{"formula": "ScCuS2", "sg": "P3m1, No. 156", "case": "(11-20)-oriented surface, 7.5 Å film", "xc": "HSE06", "conduction band minimum below the vacuum level [eV]": 3.2}
{"formula": "MoRu3", "sg": "P6_3/mmc, No. 194", "case": "(0001)-oriented surface, 10.7 Å film", "xc": "LDA", "work function [eV]": 5.0}
{"formula": "Ga2PAs", "sg": "R3m", "xc": "LDA", "calculated maximum gap around the Fermi energy [eV]": 1.019, "calculated energy separation between the highest filled and lowest empty states [eV]": 1.019, "experiment": "Ga2PAs (alloy, F-43m): band gap = 2.0 eV (300 K)"}
{"formula": "orthorhombic MgSiN2", "sg": "Pna21", "case": "(010) surface, 9.7 Å film", "xc": "HSE06@PBE", "valence band maximum below the vacuum level [eV]": 6.4}
{"formula": "NiFe", "sg": "R-3m", "case": "neutral Fe vacancy, 32-atom cell", "xc": "PBE", "mean radial shift ⟨Δr⟩ of the defect's first neighbours (negative if inward) [angstrom]": -0.036, "largest displacement magnitude among host-lattice atoms [angstrom]": 0.048}
{"formula": "4H-SiC", "case": "(10-10)-oriented surface, 8.0 Å film, hydrogen-capped", "xc": "LDA", "conduction band minimum below the vacuum level [eV]": 2.5}
{"formula": "ScAlTaNbO8", "sg": "P2, No. 3", "xc": "PBEsol", "ΔH_mix relative to Sc2TaNbO8 (P2) and Al2TaNbO8 (P2) [meV/atom]": 18.64}
{"formula": "TiVGe2Si2", "sg": "C2, No. 5", "case": "(1 0 0)-oriented surface, 6.2 Å film", "xc": "LDA", "remark": "doubtful: it includes the strain energy of another functional's geometry", "surface formation energy [J/m2]": 2.0}
{"formula": "FeB-type TiSi", "sg": "Pnma, No. 62", "xc": "PBE", "volume per atom [Å³ per atom]": 15}
{"formula": "MgSiO3", "sg": "C2/m, No. 12", "case": "(0 0 1)-oriented surface, 11.1 Å film", "xc": "SevenNet-0+D3(BJ) (machine-learned potential)", "surface formation energy [J/m2]": 1.8}
{"formula": "Tl2InGaSe4", "sg": "I-42m, No. 121", "xc": "PBE", "electron band mass [mₑ]": 0.39}
{"formula": "K2PtSi2", "sg": "P-3m1", "case": "(11-20) surface, 11.5 Å film", "xc": "r2SCAN", "valence band maximum below the vacuum level [eV]": 3.5}
{"formula": "WTe2", "sg": "R3m", "xc": "PET-MAD-S 1.6 (machine-learned potential)", "remark": "doubtful: it includes the strain energy of another functional's geometry", "ΔHf [eV/atom]": -0.1, "experiment": "WTe2 (Pmn21): formation enthalpy = -38 kJ/mol, or -0.131 eV/atom (single crystal, 298.15 K, fluorine combustion calorimetry)"}
{"formula": "TaTiB2", "sg": "R-3m, No. 166", "xc": "PBE", "volume per atom [Å³ per atom]": 12}
{"formula": "TaNbCo4", "sg": "F-43m", "case": "neutral Co-on-Nb antisite, 24-atom cell", "xc": "PBEsol", "remark": "doubtful", "total magnetic moment per cell [μ_B]": 8.713}
{"formula": "TaNbO5", "sg": "Pmn2_1, No. 31", "case": "(1 0 0)-oriented surface, 7.7 Å film", "xc": "PBEsol", "valence band maximum below the vacuum level [eV]": 6.4}
{"formula": "Hf3ZrSSe7", "sg": "Cm, No. 8", "case": "ultrathin sheet, 1 layer", "xc": "PBE+D3(BJ)", "mh* (harmonic average over directions) [mₑ]": 0.181}
{"formula": "ordered Sc0.75In0.25N", "sg": "Pm-3m, No. 221", "xc": "PW91", "remark": "doubtful: it includes the strain energy of another functional's geometry", "ΔH_mix relative to ScN (Fm-3m) and InN (Fm-3m) [meV/atom]": 55.90}
{"formula": "vacancy-ordered double perovskite Cs2PbCl6", "case": "(1 1 0)-oriented surface, 7.7 Å film", "xc": "PBE", "conduction band minimum below the vacuum level [eV]": 5.7}
{"formula": "rock-salt NbC", "sg": "Fm-3m", "case": "(001) surface, 8.9 Å film", "xc": "PBEsol", "mean nearest-neighbor separation [angstrom]": 2.130, "film thickness t from the outermost nuclear positions [angstrom]": 6.743, "shortest nearest-neighbor distance [angstrom]": 2.037}
{"formula": "TaW", "sg": "Cmmm, No. 65", "case": "(1 0 0)-oriented surface, 8.0 Å film", "xc": "r2SCAN", "work function [eV]": 4.0}
{"formula": "Si4CGe3", "sg": "R3m", "case": "P substituting for Si (next to 1 C), 1 in 16", "xc": "r2SCAN", "ΔE_sub [eV]": 0.0}
{"formula": "InGaAlAs3", "sg": "Cm, No. 8", "xc": "PET-OMAD-S+D3(BJ) (machine-learned potential)", "volume per atom [Å³ per atom]": 24}
{"formula": "SnGePI", "case": "sheet", "xc": "r2SCAN", "conduction band minimum below the vacuum level [eV]": 4.1}